First-principles data

1. CuPt-ordered AlGaAs<sub>2</sub> (11-20) surface, film 8.0 angstroms in thickness: PBE electron affinity 4.12 eV
2. GaAl<sub>2</sub>N<sub>3</sub> (010) surface (space group Imm2), film 4.7 angstroms in thickness: PBEsol electron affinity 3.86 eV
3. wurtzite AlP (space group P63mc), (10-10) surface, 16.7 Å film: MS2 electron affinity 3.72 eV
4. ScInO<sub>3</sub> (11-20) surface (space group R3c), film 5.4 angstroms in thickness: vdW-DF-cx electron affinity 3.65 eV
5. MgCd<sub>2</sub>ZnS<sub>4</sub> (11-20) surface (space group P3m1), film 4.0 angstroms in thickness: revPBE+D3(BJ) electron affinity 3.37 eV
6. GaAlP2 (space group P3m1), (11-20) surface, 5.8 Å film: PBEsol electron affinity 4.66 eV
7. rhombohedral perovskite lanthanum aluminum oxide (11-20) surface, film 5.4 angstroms in thickness: PBE+D3 electron affinity 1.93 eV
8. In<sub>4</sub>GaSb<sub>5</sub> (100) surface (space group Imm2), film 9.1 angstroms in thickness: PW91 electron affinity 3.68 eV
9. Sb<sub>4</sub>TeS<sub>5</sub>, two-dimensional crystal: LDA (remark: doubtful) electron affinity 4.48 eV
10. wurtzite MgS (space group P63mc), (10-10) surface, 13.9 Å film: HSE06@PBE electron affinity 2.78 eV
11. GaAl2PAs2 (space group Imm2), (010) surface, 18.0 Å film: revPBE+D3(BJ) electron affinity 4.18 eV
12. demicheleite-(I) (bismuth sulfide iodide) (space group Pnma), (010) slab, film 6.2 angstroms in thickness: PBE+D3 electron affinity 3.77 eV; vs experimental value: BiSI (Pnma): electron affinity 4.3 eV (film, nanostructure, UPS ionisation energy minus optical gap)
13. Sn<sub>2</sub>SiGeSe<sub>4</sub>S<sub>4</sub>, two-dimensional crystal: HSE06@PBE electron affinity 5.55 eV
14. GaAl<sub>2</sub>Sb<sub>3</sub> (11-20) surface (space group P3m1), film 8.7 angstroms in thickness: SCAN electron affinity 4.07 eV
15. ZrSe3 (space group P21/m), sheet, 1 layer: r2SCAN+rVV10 electron affinity 4.78 eV
16. Ga<sub>6</sub>Te<sub>3</sub>SeS<sub>2</sub>, neutral point defect Te<sub>S</sub> in a sheet, simulation box of 36 atoms: HSE06 (remark: doubtful) electron affinity 3.68 eV
17. 4H-tin(IV) sulfide (space group P6<sub>3</sub>mc), two-dimensional crystal, 4 monolayers: HSE06@PBE (remark: doubtful) electron affinity 5.13 eV; vs experimental value: SnS2 (P-3m1): electron affinity 4.16 eV (single crystal, 300 K, slight surface contamination, possible band bending, XPS and IPES)
18. BiSbSTe<sub>2</sub>, two-dimensional crystal: SCAN (remark: doubtful) electron affinity 4.36 eV
19. wurtzite GaSb (space group P63mc), (10-10) surface, 11.4 Å film: PBE electron affinity 4.08 eV; vs experimental value: GaSb (zinc blende, F-43m): electron affinity 4.06 eV
20. BN (boron nitride), point defect Se<sub>N</sub> in a sheet, site fraction 1/16: PBEsol (remark: doubtful) electron affinity 2.69 eV
21. pyrite-type OsS2 (space group Pa-3), (001) surface, 11.2 Å film: PBEsol electron affinity 4.59 eV
22. Bi<sub>2</sub>Te<sub>3</sub> (bismuth(III) telluride) (space group R-3m), two-dimensional crystal, 2 monolayers: LDA electron affinity 4.76 eV; vs experimental value: Bi2Te3 (R-3m): electron affinity 5.2 eV
23. t-zirconium oxide (100) surface, film 3.6 angstroms in thickness: HSE06@PBE electron affinity 1.89 eV; vs experimental value: ZrO2 (phase not stated): electron affinity 2.07 eV
24. InSbTe<sub>3</sub>, two-dimensional crystal: LDA (remark: doubtful) electron affinity 5.09 eV